DFT results

1. K4PbO4 in P-1, No. 2: HSE06 theoretical band gap Eg 3.23 eV
2. Ce4TiO4S4 in C2/m, No. 12: HSE06 theoretical band gap Eg 0.75 eV
3. Zr2NbZn6 in P6/mmm, No. 191: r²SCAN theoretical band gap Eg 0.00 eV
4. Sr2Rh3AuBi4 in P-4m2, No. 115: HSE06 theoretical band gap Eg 0.00 eV
5. Ca2ZnSb2 in Cmc21: r2SCAN+rVV10 theoretical band gap Eg 0.47 eV
6. Ba7Ti(BO3)6 in R-3, No. 148: HSE06 theoretical band gap Eg 4.36 eV
7. SbP3O9 in Cc, No. 9: HSE06 theoretical band gap Eg 6.04 eV
8. CeCm4N5 in R-3m, No. 166: HSE06 theoretical band gap Eg 0.00 eV
9. CsRuBr6 in F-43m: HSE06 theoretical band gap Eg 0.95 eV
10. MgZn2As2 in P-3m1, No. 164: HSE06 theoretical band gap Eg 0.69 eV
11. C7H12Cl3NO4 in P-1, No. 2: HSE06 theoretical band gap Eg 6.00 eV
12. SrCdAsI in R-3m, No. 166: HSE06 theoretical band gap Eg 1.42 eV
13. Sn3TeSe2 in Immm: HSE06 theoretical band gap Eg 0.00 eV
14. Sr2HfSe4 in Pbam, No. 55: r2SCAN+rVV10 theoretical band gap Eg 1.35 eV
15. RhGeTe in P21, No. 4: HSE06 theoretical band gap Eg 0.42 eV
16. RbCuZrS3 in Cmcm: HSE06 theoretical band gap Eg 1.50 eV [experimental value: band gap 1.44 eV (diffuse reflectance)]